Computed values

Bi1 Pb1 Sb1 Zn1 [R3m] was studied in r2SCAN+rVV10, where its modulus of rigidity equals 15 GPa and its Young modulus equals 39 GPa.
Within DFT-r2SCAN, Gd5 Te7 [P$\bar{1}$] is found to have an average volume per atom of 35 Å³/atom.
Within DD-r2SCANH with spin-orbit coupling, Ga1 P1 S1 Zn1 [R3m] is found to have a theoretical electronic band gap of 3.0 eV.
Within DFT-r2SCAN, NaCaBeSi2O6F [P212121] is found to have a r2SCAN-calculated ε$_{inf}$ of 2.54.
B2 Ru1 Sc1 [Pnma] was studied in DFT-r2SCAN, where its mass density equals 6.22 g/cm^3, its E$_{compound}$ − E$_{competing}$ phases equals 22 meV per atom, its atomization energy per atom equals 6.44 eV/atom and its DOS at the Fermi level equals 0.50 per eV per atom.
Measurements on Tl2S (anti-CdI2 type) find a formation enthalpy of -97 kJ/mol. Within vdW-DF-cx, thallium(I) sulfide [P31m] is found to have a formation energy per atom of -0.3 eV/atom.
KPtIn6 [P4/mmm] was studied in DFT-r2SCAN, where its ω$_{p}$,mid/ω$_{p}$,max (principal values) equals 1, its solar absorptance of a flat surface equals 35 %, its visible light transmittance of a film 200 nm thick equals 0.00 %, its −ε$_{1}$/ε$_{2}$ at 555 nm equals 0.47, its optical reflectivity at a wavelength of 555 nm equals 64 % and its reflectance difference between polarizations at 555 nm equals 19 points.
Within DFT-r2SCAN, As1 Cd1 Ge1 P1 Sn1 [P1] is found to have a modulus of rigidity of 32 GPa and a Young modulus of 80 GPa.
Within r2SCAN+U, Ba2MnTiO5 [Ima2] is found to have a modulus of rigidity of 54 GPa and a Young modulus of 135 GPa.
In the lab, BaWO4 (I41/a) shows a highest zone-centre phonon of 925 cm⁻¹ (spontaneous Raman). Within r2SCAN0, scheelite-type BaWO4 [I41/a] (remark: without LO-TO splitting) is found to have an ω$_{max}$(Γ) of 979 cm^-1.
Within r2SCAN0, barium holmium niobate [Fm$\bar{3}$m] is found to have a high-frequency dielectric constant ε$_{∞}$ of 4.02, a lowest zone-center optical phonon frequency of -56 cm^-1 and a maximum zone-center phonon frequency with LO-TO splitting of 844 cm^-1.
Within phonons at Γ and the response to a field (r2SCAN), F5 Li1 Zn2 [Cmcm] is found to have a static permittivity entered in the AMSET transport calculation of 9.0 and an effective POP energy of 46 meV.
Within DFT-r2SCAN, Fe1 Ga5 Mn4 [P4/mmm] is found to have a net magnetization of 0.0 μB/atom.
Within r2SCAN+rVV10, Cu1 Ga1 Hg2 Se4 [I$\bar{4}$] is found to have a net magnetization of 0.0 μB/atom.
The (10-12) surface of Sc2InC [P63/mmc] was studied in DFT-r2SCAN, where its work function equals 3.1 eV.
Bi1 La3 O7 [Cmcm] was studied in DFT-r2SCAN, where its r2SCAN phonon thermal conductivity in the a direction at 300 K from Boltzmann transport theory equals 2.43 W/m·K, its lattice contribution to the thermal conductivity along b at 300 K (Boltzmann transport, r2SCAN meta-GGA) equals 3.05 W/m·K, its r2SCAN BTE lattice thermal conductivity along c at 300 K equals 4.10 W/m·K, its phonon mean free path at which the normalized cumulative κ$_{L}$ reaches 0.5 (BTE with r2SCAN, T = 300 K) equals 37.7 nm, its direction-averaged phonon thermal conductivity of the isotopically pure crystal at 300 K from the Boltzmann transport equation with r2SCAN equals 3.20 W/m·K and its four-phonon scattering fraction for heat-carrying modes at 300 K from the Boltzmann transport equation with r2SCAN equals 16.6 %.
Within DFT-r2SCAN, S2 Te1 Zn3 [Imm2] is found to have a formation energy per atom of -0.8 eV/atom.
Within HSE06+D3, N3 W1 Y1 [C2/c] is found to have a theoretical direct band gap of 3.70 eV, a mass density of 7.31 g/cm^3 and an E$_{compound}$ − E$_{competing}$ phases of 36 meV per atom.
As4 Ba4 Sn1 [P4$_{2}$/nmc] was studied in r2SCAN+rVV10, where its net magnetization equals 0.0 μB/atom.
the barium hexagallate(10$\bar{1}$0) surface [P6$_{3}$/mmc] was studied in r2SCAN+rVV10, where its E$_{surf}$ equals 1.9 J/m2.
Within DFT-r2SCAN, fully lithiated graphite (LiC$_{6}$) (wavelength: 633, thickness: 10) is found to have a lowest principal plasma energy of 2.79 eV, an ω$_{p}$,mid/ω$_{p}$,max (principal values) of 1, a transparency bandwidth above the lowest plasmon energy of 0.15 eV, an optical reflectivity at a wavelength of 633 nm of 63 %, a −ε$_{1}$/ε$_{2}$ at 633 nm of 9.61 and a CIELAB L* of 82.
Within Meep, on PBEsol, HfRuGa [P-62m] (gap: HSE06) is found to have a mask ΔBF between two pitches of 7.0 nm and a dense-line contrast of the mask of 95.0 %.
Within strained cells' levels (r2SCAN, without spin-orbit coupling), Ba1 Cu2 Se2 [Pnma] is found to have a hole deformation potential Ξ$_{h}$ of 2.0 eV.
Within DFT-r2SCAN, zinc cyanamide [I$\bar{4}$2d] is found to have a mass density of 3.35 g/cm^3, an E$_{compound}$ − E$_{competing}$ phases of -131 meV per atom and an atomization energy per atom of 4.81 eV/atom.
Within DFT-HSE06, manganese niobate [Pbcn] is found to have a cutoff MFP giving half of the total lattice thermal conductivity at 300 K by the BTE with the HSE06 hybrid functional of 23.1 nm and a 4ph share of the total scattering rate of heat-carrying phonons at 300 K (HSE06 phonon BTE) of 4.0 %.
Mo2 O6 W1 [P4$_{2}$/mnm] was studied in DFT-HSE06, where its site magnetic moment (max.) equals 1.37 Bohr magnetons and its magnetization equals 0.00 T.
Within DFT-r2SCAN, In6 Pb1 [R$\bar{3}$] is found to have a net magnetization of 0.0 μB/atom.
Within DFT-r2SCAN, N2 O1 Ti1 Zn2 [Cmc2$_{1}$] is found to have a high-frequency dielectric constant ε$_{∞}$ of 5.87, a lowest zone-center optical phonon frequency of 93 cm^-1, a maximum zone-center phonon frequency with LO-TO splitting of 846 cm^-1 and an average frequency ω$_{avg}$ of the polar lattice vibrations of 252 cm^-1.
Within r2SCANh, Cl2 Cs1 K1 O8 [R$\bar{3}$m] is found to have a theoretical electronic band gap of 7.7 eV.
Within Boltzmann equation in the hybrid HSE06, aluminum carbide [P6$_{3}$mc] is found to have a coherence fraction κ$_{C}$/κ$_{L}$ at 300 K (HSE06, BTE) of 1.64 %, a κ$_{L}$,max/κ$_{L}$,min at 300 K (HSE06, BTE) of 1.27, a lowest principal lattice thermal conductivity (LTC) at 300 K from an HSE06 phonon BTE calculation of 18.29 W/m·K, an average phonon linewidth as a percentage of frequency at 300 K from a BTE calculation at the HSE06 level of 1.15 % and a directionally averaged HSE06 κ$_{L}$ at 300 K of 21.6 W/m·K.
Sc4SiSe3 [I4/mmm] was studied in linear response in r2SCAN, where its r2SCAN e-ph coupling parameter λ (incl. SOC correction, if any) equals 0.28.
Within r2SCAN+rVV10, GaGeSe [R-3m] is found to have an average volume per atom of 24 Å³/atom.